First-principles data

formula  symmetry  system  functional  remark  result  observed
enargite-type copper selenophosphate  -  +1% uniaxial strain along [100]  HSE06  doubtful: the result may owe much to the strain of another method's geometry  calculated direct gap Eg,dir 1.119 eV  unstrained Cu3PSe4 (Pmn21): band gap 1.35 eV (optical band gap)
Nb8Rh  I4/mmm  -  BEEF-vdW  -  formation energy -0.14 eV/atom  -
C6F8O4  P-1  -1.5% uniaxial strain along [100]  HSE06+D3  -  a 4.415 Å; b-axis length 5.366 Å; length of lattice vector c 9.924 Å; mass per unit volume 2.158 g cm⁻³; mean nearest-neighbour distance 1.301 Å; shortest bond length from O to its first coordination sphere 1.195 Å  -
CsIF2  P63/mmc  -  r2SCAN  -  reciprocal of the direction-averaged inverse hole effective mass 2.093 m_e; elastic stiffness c11 19.53 GPa; elastic stiffness c12 11.89 GPa; elastic stiffness c13 10.97 GPa; elastic stiffness c33 14.91 GPa  -
Nb5C4N  R-3m  -  AM05  doubtful: it includes the strain energy of another functional's geometry  formation energy -0.77 eV/atom  -
Hf5MoCo4  P4/mmm  +1.5% shear strain between [100] and [001]  r2SCAN  -  magnetization M 0.33 Bohr magnetons per atom  -
Nb3Mo2Cu  P4/mmm  -  PBEsol  -  wavenumber of the lowest-lying optical phonon at the Brillouin zone centre (negative if imaginary) 86.04 cm⁻¹  -
Li2ZnSi  F-43m  -  PBEsol  -  mean atomic volume 13.3 Å³/atom  Li2ZnSi (P-3m1): volume 16.06 Å³/atom (diffraction)
In3BN2Sb2  Pm  -  r2SCAN+D4+SOC  doubtful: it includes the strain energy of another functional's geometry  formation energy -0.05 eV/atom  -
ordered K0.5Rb0.5CdRuCl6  C2  -  PET-OMat-S (machine-learned potential)  without LO-TO splitting  maximum zone-center phonon frequency (no LO-TO splitting) 294 cm⁻¹  -
BaMn2O8  P-3m1  -  HLE17  -  electron effective mass 2.33 m_e  -
C2H7NS  Cc  at 3 GPa  HSE06+D3  -  mean atomic volume 8.2 Å³/atom  C2H7NS (Cc) at ambient pressure: volume 9.54 Å³/atom (193 K, diffraction)
KCdCrBr6  P312  +0.5% biaxial strain in the (0001) plane  HSE06  -  lattice strain perpendicular to the (0001) planes -0.666 %  -
C4H5BrClN3  P-1  +4.5% biaxial strain in the (001) plane  HSE06+D3  -  longest Br bond length in the first coordination shell 1.869 Å; lattice strain perpendicular to the (001) planes -3.968 %  -
Cu5Al6  Immm  -  PBEsol  -  formation energy -0.17 eV/atom  -
carbon diselenide  Cmce  at 3 GPa  DD-r2SCANH  -  calculated direct gap Eg,dir 2.460 eV  -
ordered Ge0.5Sn0.5HfC  I-4m2  -  PET-MAD-S 1.6 (machine-learned potential)  doubtful: it relaxed to a cell whose proportions differ from the given one's by over 8%; without LO-TO splitting  maximum zone-center phonon frequency (no LO-TO splitting) 710 cm⁻¹  -
MoPt4S6Se4  P3m1  -  r2SCAN+rVV10  -  mean atomic volume 19.9 Å³/atom  -
Ti3SnO8  P2  +1.5% uniaxial strain along [100], other dimensions held  r2SCANh  -  calculated direct gap Eg,dir 3.819 eV  -
MnFe3PdCo5  Pmm2  -  PBEsol  doubtful  polycrystalline longitudinal sound velocity 5.891 km/s; polycrystalline transverse sound velocity 3.087 km/s; Debye temperature from elastic wave velocities 461.8 K  -
Ti2FeIr2PdAl2  P-4m2  -  HSE06  -  wavenumber of the lowest-lying optical phonon at the Brillouin zone centre (negative if imaginary) 112.8 cm⁻¹  -
Cd2CrAl3O8  R-3m  +3.38% shear strain between [11-20] and [0001]  HSE06  -  mean nearest-neighbour distance 1.959 Å; shortest bond length from Cr to its first coordination sphere 2.001 Å; longest Cr bond length in the first coordination shell 2.025 Å  -
Zn2MoO4  C2/c  -  r2SCAN  doubtful  electron effective mass 0.55 m_e  -
V7Ni  I4/mmm  -  HSE06  -  density of states within about 0.2 eV of the Fermi energy 0.594 states/eV per atom  -